Within r2SCAN, the (11-20) surface of Co1 Ga4 La1 Rh2 (R-3m) (film thickness 8.3 Å) is found to have a mean nearest-neighbor separation of 2.531 Å, a slab thickness d between the centres of the outermost atoms of 6.517 Å and a minimum nearest-neighbour distance of 2.354 Å.
Titanium incorporated on the aluminum sublattice in chalcopyrite silver aluminum diselenide (substituted fraction x = 1/10) was studied in HSE06 (remark: doubtful), where its computed largest energy gap near the Fermi level equals 1.990 eV. In the lab, undoped AgAlSe2 (I-42d) shows a band gap of 2.7 eV (powder, diffuse reflectance).
Within LDA, Sc3NiCu2 (Cmmm) (remark: doubtful: it includes the strain energy of another functional's geometry) is found to have an enthalpy of formation of -0.34 eV per atom.
Within mTASK, the (010) surface of potassium tribromide (P-1) (film thickness 12.3 Å) is found to have an electron affinity (EA) of 4.46 eV.
Ag substituting for Rh in Ir5Rh (Amm2) (1 in 6) was studied in r2SCAN, where its density of states within about 0.4 eV of the Fermi energy equals 1.204 states/eV per atom.
Au2 Ni6 Pb11 Sn1 (Pm) was studied in HSE06, where its density of states within about 0.4 eV of the Fermi energy equals 0.385 states/eV per atom.
Neutral interstitial fluorine in F3 Pd1 Tl1 (Pm-3m) (40 atoms per supercell, pure elements as reference) was studied in r2SCAN (remark: doubtful), where its defect formation energy equals -0.89 eV.
Within PBEsol, Fe13 Ga2 In1 (Amm2) is found to have a total magnetic moment per atom of 1.82 μ_B/atom.